Compound  Symmetry  System  Method  Computed minimum vertical band gap [eV]  measured
WSSe  #160  -  PBE+D3(BJ)  1.821  WSSe (alloy, P63/mmc): optical gap = 1.77 eV (1 layer, micro-photoluminescence peak)
lead selenide  #63  sheet, 1 ML  GLLB-SC  2.477  bulk PbSe (rocksalt, Fm-3m): smallest direct gap = 0.29 eV (300 K, direct)
SO6I2  #15  -  PBE+D3(BJ)  1.984  -
SnGeN2  Ima2  (010) surface, 11.7 Å film  PBE0@PBE  2.347  -
clinocervantite (antimony tetroxide)  -  -  HSE06  3.434  SbO2 (Pna21): band gap = 3.26 eV (powder, UV-vis absorption at room temperature)
RbAuI3 (100)  #12  thickness t = 11.7 Å  HSE06@PBE  1.385  -
In2AlSb3 (11-20)  #156  thickness t = 4.5 Å  LDA  1.328  -
sodium cuprate(III)  #12  (100)-oriented surface, thickness t = 5.7 Å  PBE+U  1.121  -
InAlSbAs (11-20)  #156  thickness t = 6.6 Å  PBE  1.107  -
B1 rubidium hydride  -  -  HSE06@PBE  3.825  band gap = 4.91 eV (powder, optical transmission)
In2BAs3 (100)  #44  thickness t = 7.8 Å  PBEsol  0.487  -
cubic gallium arsenide (110)  -  thickness t = 4.0 Å  PBEsol  1.713  bulk GaAs (F-43m): band gap = 1.4 eV (300 K)
Si3GeSn2 (100)  #119  film thickness: 8.3 Å, termination: H  HSEsol  1.489  -
ordered GaSe0.5S0.5  #160  sheet, layer count 3  PBE0@PBE  2.786  -
GeBi2Se4  #160  -  LAK  0.448  -
ordered In0.5Ga0.5Sb (11-20)  #156  thickness t = 8.9 Å  LAK  1.448  bulk In0.5Ga0.5Sb (alloy, F-43m): band gap = 0.34 eV